DFT results

MoO3 [#129] | r2SCAN | energy of formation -2.04 eV per atom [measured: MoO3 (Pnma): formation enthalpy = -745.3 kJ/mol (298 K, Kubaschewski thermochemical tables)]
ZrTi2VSi2Ge2 [Pmmm], 2 + 2 superlattice | PET-OMAD-S (machine-learned potential) | energy of formation -0.48 eV per atom